First-principles data

rutile vanadium dioxide (+2.25% shear strain between [001] and [110]) was studied in PBE, where its magnetic moment equals 0.33 μB/atom. Within PET-OMat-S (machine-learned potential), PtNi6Al (space group No. 123) is found to have an elastic constant C44 of 117.8 GPa, a Poisson's ratio (Hill average) of 0.313, a longitudinal speed of sound in a polycrystal of 5.471 km/s, a transverse speed of sound in a polycrystal of 2.853 km/s and an elastic Debye temperature of 418.9 K. La2PbHfO6 (space group R-3) (+1.5% biaxial strain in the (0001) plane) was studied in PBE, where its calculated band gap equals 2.51 eV. Within SevenNet-0+D3(BJ) (machine-learned potential), BC2N (space group Pmm2) (-0.75% biaxial strain in the (100) plane) (remark: without LO-TO splitting) is found to have a highest zone-center phonon of 1136 cm-1. Cd2Ta2O7 (cadmium pyrotantalate) (space group No. 227) (+3% biaxial strain in the (001) plane, other dimensions held) was studied in SCAN, where its calculated smallest direct gap equals 2.607 eV. Within BLYP, HfVO4 (space group No. 65) (remark: doubtful: it includes the strain energy of another functional's geometry) is found to have a formation energy of -3.13 eV/atom. YScInN3 (space group No. 44) was studied in WC (remark: doubtful: it includes the strain energy of another functional's geometry), where its energy relative to the C2/m order with 71% unlike pairs equals -12.74 meV/atom. Within PBEsol, AuAgHg2 (space group No. 25) is found to have a calculated band gap of 0.00 eV. Experiment gives unstrained MgCr2O4 (I41/amd) a volume of 10.31 Å³/atom (diffraction). MgCr2O4 (magnesium chromite) (space group No. 141) (+2% biaxial strain in the (001) plane) was studied in PBEsol, where its volume equals 10.2 Å³/atom. Within LDA, KAgBr2 (space group No. 164) is found to have a hole mass (harmonic mean over directions) of 0.901 m_e. Within PET-OMat-S (machine-learned potential), PdPt2Te3 (space group No. 36) (+1% biaxial strain in the (001) plane) is found to have an energy relative to the unstrained cell of 1.808 meV/atom and a mean in-plane stress, positive in tension of 1.288 GPa. MgHgS2 (space group No. 160) was studied in PBEsol, where its hole mass (harmonic mean over directions) equals 0.254 m_e, its shear modulus (Hill average) equals 16.32 GPa, its Young's modulus (Hill average) equals 44.78 GPa, its elastic constant C11 equals 88.36 GPa and its elastic constant C12 equals 49.58 GPa. Within PBEsol, NiPt (space group No. 166) is found to have a volume of 13.0 Å³/atom. TaWSe8 (space group No. 89) was studied in r2SCAN, where its volume equals 22.6 Å³/atom. HfZrN2 (space group No. 123) (on the lattice of HfTiN2) was studied in revPBE, where its density of states within about 0.2 eV of the Fermi level equals 0.284 states/eV per atom and its mean Fermi velocity equals 10.77 10⁵ m/s. Within PBEsol, Zr2VRu3Si3 (space group Amm2) (-4.5% uniaxial strain along [100]) (remark: doubtful) is found to have a largest spin moment on one atom of 0.304 μB. Within PBEsol, NaLaTi2O6 (sodium lanthanum titanate) (space group No. 123) is found to have a density of 5.082 g/cm³, a mean distance to the nearest neighbour of 2.077 Å, a lattice constant a of 3.851 Å, a lattice constant c of 7.792 Å and a mean distance from the Ti site to its 6 nearest neighbours of 1.941 Å. Within PBE, Zr2PtNiGe2 (space group P-4m2) is found to have a volume of 18.5 Å³/atom. Within PBEsol0, GaAlN2 (space group No. 160) (R3m order with 12% unlike pairs) (remark: doubtful: it includes the strain energy of another functional's geometry) is found to have an energy relative to the R3m order with 38% unlike pairs of 1.266 meV/atom. V5B2Si (space group I4/mcm) (+1% biaxial strain in the (001) plane) was studied in r2SCAN, where its calculated band gap equals 0.00 eV. Within LDA, a two-dimensional structure of Nb3WS4Se4 (+2% uniaxial strain in its plane, at right angles to a shortest lattice vector) is found to have a mean distance to the nearest neighbour of 2.455 Å, a height between the outermost atoms of 3.312 Å, a shortest distance from S to its first shell of neighbours of 2.397 Å, a longest distance from S to its first shell of neighbours of 2.457 Å and a transverse strain in the plane of -0.558 %. CdHg2Zn5S8 (space group No. 6) was studied in GLLB-SC, where its electron effective mass equals 0.18 m_e. Within r2SCAN+D3(BJ), Mo4SSe7 (space group No. 156) (-2% biaxial strain in the (0001) plane) is found to have a volume of 19.5 Å³/atom. γ-TiAl (space group P4/mmm) (at 6 GPa) was studied in EAM (force field) (remark: without LO-TO splitting), where its highest zone-center phonon equals 451 cm-1. Al3InP4 (space group No. 215) (+1% biaxial strain in the (001) plane, other dimensions held) was studied in B3LYP, where its calculated smallest direct gap equals 3.110 eV. Within PET-OMat-S (machine-learned potential), TiMoCoPt (space group No. 216) (remark: not the ground state; without LO-TO splitting) is found to have a highest zone-center phonon of 230 cm-1. HfGe2SiO8 (space group Pmmm) (+1% uniaxial strain along [001]) was studied in PBEsol, where its electron effective mass equals 0.34 m_e. In the lab, unstrained CuZn (Pm-3m) shows a band gap of 0 eV (metallic, no gap). Within WC, β-brass (CuZn) (-3.6% biaxial strain in the (110) plane, other dimensions held) is found to have a calculated band gap of 0.00 eV. WSTe (space group Cm) (-2.4% uniaxial strain along [100], other dimensions held) was studied in PBE+D3(BJ), where its hole mass (harmonic mean over directions) equals 0.970 m_e, its energy relative to the unstrained cell equals 2.067 meV/atom and its uniaxial stress, positive in tension equals -1.370 GPa. Experimentally, Mn2Sb (P4/nmm) has a saturation moment per atom of 0.633 μB. tetragonal dimanganese antimonide (space group No. 129) was studied in vdW-DF-cx (remark: not the ground state), where its magnetic moment equals 2.26 μB/atom. NaLi2F3 (space group P2/m) was studied in PBE+D4 (remark: doubtful: it includes the strain energy of another functional's geometry), where its formation energy equals -2.86 eV/atom. rock-salt RbF (space group Fm-3m) was studied in PBEsol (remark: doubtful), where its hole mass (harmonic mean over directions) equals 3.189 m_e.